Calculated properties

- tetragonal Zn2SiTe4 (space group I-42m, #121): HSEsol electronic contribution to the dielectric constant 7.79, wavenumber of the lowest optical phonon at the Γ point 58 1/cm, top of the phonon spectrum at Γ with the LO–TO correction applied 385 1/cm
- CaPdIn4 (space group Pmma): r²SCAN formation energy -0.48 eV/atom
- orthorhombic NbO(AsO4) (space group Pnma, #62): time-dependent r2SCAN main EELS peak energy (TDDFT) 21.5 eV
- Sc4GaS2 (space group Cmcm): r²SCAN formation energy -1.45 eV/atom
- ZrOSe (space group P213): HSE06 calculated energy band gap 2.95 eV
- orthorhombic PtAu3Ga2 (space group Cmc21, #36): linear response in r2SCAN electron-phonon coupling constant λ (r2SCAN) 0.61
- 2H-MoS2 (space group P63/mmc): full matrix elements in PBEsol, on HSE06's bands hole mobility calculated with full matrix elements 420 cm² V⁻¹ s⁻¹
- orthorhombic Ca(N3)2 (space group Fddd, #70): Slack's formula on r2SCAN's elastic constants κ_lat at 300 K from Slack's equation 2.7 W/mK
- tetragonal CsPbLaF6 (space group I4mm, #107): PBE0 ε(0) 12.1
- Sr2PbO4 (space group Pbam): an optimally tuned hybrid (PBE-based) tuned short-range Hartree–Fock exchange fraction 19.5 %, spread of the Wannier function used for tuning 1.21 Å²
- tetragonal YScV2O8 (space group I-4m2, #119): r2SCAN+U mean atomic volume 12.5 A^3/atom
- Gd5C2Cl9 (space group P21/c): HSE06 calculated direct gap Eg^dir 1.31 eV
- monoclinic Na2ZnPtO4 (space group P2/c, #13), (10-1) facet: r²SCAN IP 4.65 eV
- tetragonal PbVO3 (space group P4mm, #99): Slack's formula on r2SCAN+U's elastic constants κ_lat at 300 K from Slack's equation 9.8 W/mK
- Ba2ZnS3 (space group Pnma), (013) surface: r²SCAN specific surface energy 0.39 J/m^2
- orthorhombic Cd3TeS2 (space group Fdd2, #43): AMSET without the carriers' screening of phonons (r2SCAN's bands fitted to HSE06's, with spin-orbit coupling) μn at 600 K from AMSET 119 cm² V⁻¹ s⁻¹, AMSET power factor at 600 K and optimal electron doping 3.8 μW/(cm K²), n-type Seebeck coefficient S (10¹⁹ cm⁻³, 600 K, AMSET) -159 uV/K, peak n-type ZT at 600 K with an assumed lattice thermal conductivity 0.19, μe (AMSET, 600 K, second-best axis) 117 cm² V⁻¹ s⁻¹, intrinsic electron–polar-phonon scattering rate at 600 K 89.7 per ps
- Ruddlesden-Popper Ca3Ti2O7: r²SCAN lattice contribution to the thermal conductivity along a at 300 K (Boltzmann transport, r2SCAN functional) 3.32 W/mK, component of the lattice thermal conductivity tensor along b at 300 K (DFT-r2SCAN, BTE) 3.56 W/mK, c-axis lattice thermal conductivity at 300 K from the Boltzmann transport equation with r2SCAN 3.62 W/mK, phonon mean free path at 50% cumulative lattice thermal conductivity at 300 K (BTE, r2SCAN) 16.7 nm, average lattice thermal conductivity κL at 300 K without isotope scattering (Boltzmann transport equation, r2SCAN) 3.51 W/mK, 4-phonon to total scattering rate ratio for heat-carrying modes (phonon BTE, r2SCAN, 300 K) 8.8 %
- NiAs-type BaO (space group P63/mmc, #194): r²SCAN density 6.20 g/cm3, decomposition energy (negative if stable) 15 meV per atom, cohesive energy 5.18 eV/atom; vs lab value: BaO (Fm-3m): density 5.992 g/cm³, cohesive energy 235 kcal/mol (atomization energy per formula unit)
- monoclinic Ag2ZnSiO4 (space group Pc, #7): AMSET without the carriers' screening of phonons (r2SCAN's bands fitted to HSE06's, with spin-orbit coupling) fraction of electron scattering due to polar phonons in the pure crystal at 600 K 96 %, best-to-worst-axis S²σ ratio at 600 K from AMSET, at the electron concentration that maximizes the best-axis S²σ 1.3, n-type PF_max at 600 K (AMSET, best axis) 2.3 μW/(cm K²), electrical conductivity σ calculated with AMSET for 10¹⁹ cm⁻³ electron doping at 600 K 22 S/cm, electron mobility at n = 10¹⁹ cm⁻³ and 600 K (AMSET) 14 cm² V⁻¹ s⁻¹
- tetragonal MnNi6As (space group P4/mmm, #123): r²SCAN maximum local magnetic moment 3.57 μ_B, saturation magnetization 0.91 T, magnitude of the spin polarisation of the Fermi-level density of states 28 %, FM stabilisation energy against the most favourable competing order 33 meV per magnetic atom
- tetragonal Zr2Si (space group I4/mcm, #140): phonons alone in r2SCAN, at 300 K electron mean free path λ at 300 K (r2SCAN) 10.1 nm
- La3PbO (space group Pm-3m): r²SCAN calculated energy band gap 0.00 eV
- orthorhombic ZnAlON (space group Pmc21, #26): Boltzmann equation in the hybrid HSE06 proportion of lattice thermal conductivity due to interband phonon tunnelling at 300 K (Boltzmann transport, HSE06) 0.62 %, κL,max/κL,min at 300 K (HSE06, BTE) 1.30, lattice thermal conductivity along the least conductive direction at 300 K (BTE, HSE06) 23.12 W/mK, HSE06 mean relative line width of the phonon modes at 300 K from the Peierls-Boltzmann equation 1.04 %, orientation-averaged phonon thermal conductivity at 300 K calculated with the HSE06 hybrid functional 26.63 W/mK
- tetragonal Ag2CdGeTe4 (space group I-4, #82): AMSET without the carriers' screening of phonons (r2SCAN's bands fitted to HSE06's, with spin-orbit coupling) S (AMSET, p = 10¹⁹ cm⁻³, T = 600 K) 358 uV/K, 1/τ_POP (holes, pure crystal, 600 K) 47.8 per ps, Fröhlich scattering fraction for holes in the impurity-free crystal at 600 K 86 %, AMSET electrical conductivity at 600 K for a hole concentration of 10¹⁹ cm⁻³ 78 S/cm
- orthorhombic ordered Mg0.5Zn0.5S (space group Pna21, #33): r2SCAN+rVV10, without spin-orbit coupling, averaged at 300 K, over all directions mean hole effective mass mh* 1.60 m_e
- PtS2 (space group R-3m): a thermal average over PBEsol's bands (fitted to HSE06's, with spin-orbit coupling) HSE06 conductivity effective mass of electrons 0.523 m_e
- hexagonal GaTi3N2 (space group P63/mmc, #194), (10-12) facet: r²SCAN electron work function 3.44 eV
- orthorhombic CaFeOSe (space group Pnma, #62): r2SCANh net magnetization 0.00 Bohr magnetons per atom
- orthorhombic LaCrO3 (space group Pnma, #62): r2SCAN+U mean atomic volume 11.8 A^3/atom; vs lab value: volume 11.77 Å³/atom (diffraction)
- gamma-Ca2SiO4 (space group Pnma): HSE06, on the structure from r2SCAN+U, of the electrons alone, at long wavelengths n_HSE06 1.648, optical birefringence from the HSE06 hybrid functional 0.021; vs lab value: refractive index 1.654 (powder, at 589 nm, greatest principal value, petrographic microscope), size of the birefringence 0.012 (γ)
- rhombohedral Ca2Cu7 (space group R-3m, #166): r²SCAN incompressibility 91 GPa
- rhombohedral KDyS2 (space group R-3m, #166): r²SCAN incompressibility 48 GPa